| Compound | Space group | Case | Method | Result | experimental value |
|---|---|---|---|---|---|
| HfZrTi2N4 | P2/m, no. 10 | - | DFT (r2SCAN) | a-axis length 5.367 Å; lattice parameter b 3.127 Å; unit cell dimension c 5.418 Å; mass density 8.172 g cm⁻³; average nearest-neighbor distance ⟨d_NN⟩ 2.180 Å; lattice angle β of the conventional cell 109.6 ° | - |
| Zr6CN2 | P-31m, no. 162 | - | DFT-PBEsol | a-axis length 5.649 Å; unit cell dimension c 5.279 Å; mass density 6.684 g cm⁻³; average nearest-neighbor distance ⟨d_NN⟩ 2.263 Å; Zr–neighbour distance averaged over the 3 closest atoms 2.266 Å | - |
| CsLaCdS3 | Cmcm, no. 63 | - | DFT (r2SCAN) | a-axis length 4.330 Å; lattice parameter b 15.48 Å; unit cell dimension c 11.27 Å; mass density 4.226 g cm⁻³; average nearest-neighbor distance ⟨d_NN⟩ 2.767 Å; La–neighbour distance averaged over the 6 closest atoms 2.920 Å | - |
| Hf3Pt2Ni | P21/m, no. 11 | - | DFT (r2SCAN) | a-axis length 5.363 Å; lattice parameter b 4.255 Å; unit cell dimension c 9.446 Å; mass density 15.28 g cm⁻³; average nearest-neighbor distance ⟨d_NN⟩ 2.711 Å; lattice angle β of the conventional cell 97.17 ° | - |
| Pd2AuZn | P4/mmm, no. 123 | - | DFT (r2SCAN) | a-axis length 4.110 Å; unit cell dimension c 3.609 Å; mass density 12.94 g cm⁻³; average nearest-neighbor distance ⟨d_NN⟩ 2.735 Å; Pd–neighbour distance averaged over the 12 closest atoms 2.792 Å | - |
| Pd3In | Pm-3m | - | DFT (r2SCAN) | a-axis length 3.999 Å; mass density 11.27 g cm⁻³; average nearest-neighbor distance ⟨d_NN⟩ 2.828 Å; In–neighbour distance averaged over the 12 closest atoms 2.828 Å | - |
| A15 V3Sn | Pm-3n | - | DFT (r2SCAN) | a-axis length 4.935 Å; mass density 7.502 g cm⁻³; average nearest-neighbor distance ⟨d_NN⟩ 2.540 Å; V–neighbour distance averaged over the 14 closest atoms 2.868 Å | a = 4.984 Å (A15) |
| LaIr2AsSi | I4mm, no. 107 | - | DFT (r2SCAN) | a-axis length 4.142 Å; unit cell dimension c 10.51 Å; mass density 11.54 g cm⁻³; average nearest-neighbor distance ⟨d_NN⟩ 2.573 Å; Ir–neighbour distance averaged over the 4 closest atoms 2.467 Å | - |
| monoclinic cobalt monogermanide | - | - | DFT (r2SCAN) | a-axis length 11.61 Å; lattice parameter b 3.712 Å; unit cell dimension c 4.876 Å; mass density 8.425 g cm⁻³; average nearest-neighbor distance ⟨d_NN⟩ 2.371 Å; lattice angle β of the conventional cell 99.23 ° | a = 11.65, b = 3.807, c = 4.945 Å (on the paper's own axes), density = 8.24 g/cm³ (Ni3Sn4 type, pycnometric) |
| cobalt monoselenide (CoSe) | - | 2D sheet, two layers, turned 180°, Se over Co | r2SCAN+rVV10 | a-axis length 3.688 Å; average nearest-neighbor distance ⟨d_NN⟩ 2.263 Å; vertical distance between the top and bottom atoms 9.195 Å; distance between the centres of the two layers 6.145 Å | - |
| BaAu2Ga2 | P4/nmm, no. 129 | - | DFT (r2SCAN) | a-axis length 4.662 Å; unit cell dimension c 10.49 Å; mass density 9.768 g cm⁻³; average nearest-neighbor distance ⟨d_NN⟩ 2.828 Å; Ga–neighbour distance averaged over the 4 closest atoms 2.664 Å | - |
| Na2NiCuAs2 | P-6m2 | - | DFT (r2SCAN) | a-axis length 3.945 Å; unit cell dimension c 8.859 Å; mass density 4.423 g cm⁻³; average nearest-neighbor distance ⟨d_NN⟩ 2.574 Å; Na–neighbour distance averaged over the 12 closest atoms 3.177 Å | - |
| ZrSnSe4 | I-4, no. 82 | - | DFT-PBEsol | a-axis length 5.777 Å; unit cell dimension c 10.92 Å; mass density 4.792 g cm⁻³; average nearest-neighbor distance ⟨d_NN⟩ 2.541 Å; Se–neighbour distance averaged over the 2 closest atoms 2.547 Å | - |
| AgAu2InBi2 | P-4m2, no. 115 | - | DFT (r2SCAN) | a-axis length 4.736 Å; unit cell dimension c 6.790 Å; mass density 11.28 g cm⁻³; average nearest-neighbor distance ⟨d_NN⟩ 2.911 Å; Au–neighbour distance averaged over the 8 closest atoms 2.913 Å | - |
| Hf2MnNi2 | Immm, no. 71 | - | DFT (r2SCAN) | a-axis length 4.032 Å; lattice parameter b 5.130 Å; unit cell dimension c 7.574 Å; mass density 11.22 g cm⁻³; average nearest-neighbor distance ⟨d_NN⟩ 2.490 Å; Hf–neighbour distance averaged over the 15 closest atoms 2.995 Å | - |
| NpO2F2 | - | sheet, two layers, parallel, O over O | rev-vdW-DF2 | a-axis length 4.187 Å; average nearest-neighbor distance ⟨d_NN⟩ 2.032 Å; vertical distance between the top and bottom atoms 10.20 Å; distance between the centres of the two layers 6.643 Å | - |